How well do first-principles methods describe SrBON (P21/c)?

Volume
- calculated, hybrid DFT (HSE06): 12.82 Å³/atom
- calculated, DFT (r2SCAN): 12.77 Å³/atom
- measured: 12.76 Å³/atom (diffraction)